DFT results

When SiC (3C) is measured, the band gap is 2.3 eV (indirect; same value listed for 0 K and room temperature). We ran hybrid DFT (HSE06) on SiC (space group P6cc) and found that its computed band-gap energy is 3.53 eV.

When Cu2B2TeSe3 (space group P21) is calculated with hybrid DFT (HSE06), the computed band-gap energy is 2.36 eV.

When monoclinic PtSnS4 (space group P2/m) is calculated with HSE06+D3, the computed band-gap energy is 1.51 eV.

We ran DD-r2SCANH on niningerite (MgS) and found that its computed band-gap energy is 4.70 eV.

When WMo3Se8 (space group P-6m2) is calculated with HSE06+D3, the computed band-gap energy is 1.12 eV.

When rhombohedral LiAg3Sc4S8 (space group R-3m) is calculated with hybrid DFT (HSE06), the computed band-gap energy is 2.20 eV.

We ran hybrid DFT (HSE06) on TlPb6BiNiSi6O21 (space group R-3) and found that its computed band-gap energy is 3.66 eV.

We ran DFT (r2SCAN) on orthorhombic TiNb4N14 (space group Cmmm) and found that its computed band-gap energy is 0.00 eV.

When tetragonal ordered In0.5Al0.5Se (space group I4/mcm) is calculated with TASK, the computed band-gap energy is 0.37 eV.

We ran DFT (r2SCAN) on hexagonal Hf3Sn (space group P63/mmc) and found that its computed band-gap energy is 0.00 eV.

We ran hybrid DFT (HSE06) on triclinic Sn17Te7S24Cl20 (space group P1) and found that its computed band-gap energy is 0.33 eV.

In the lab, SrTe (Fm-3m) shows a smallest direct gap of 3.6 eV (optical spectroscopy). When hexagonal SrTe (space group P63/mmc) is calculated with hybrid DFT (HSE06), the computed band-gap energy is 2.64 eV.